Formula  Space group  Theory  Result  lab value
Cs2Rb2NiPdSe4  Pmm2  CAM-B3LYP  theoretical band gap 4.27 eV  -
YPO4  P6_222  PBEsol  theoretical band gap 4.77 eV  YPO4 (I41/amd): optical gap = 8.55 eV (powder, 7 K, exciton peak in VUV luminescence excitation spectrum)
S  P2_1/c  PET-OMAD-S+D3(BJ) (machine-learned potential)  volume 22.0 Å³/atom  S (Fddd): volume = 25.76 Å³/atom (298 K, diffraction)
Co3Pt5  P4/mmm  SCAN+rVV10  net magnetic moment 0.97 μB/atom  -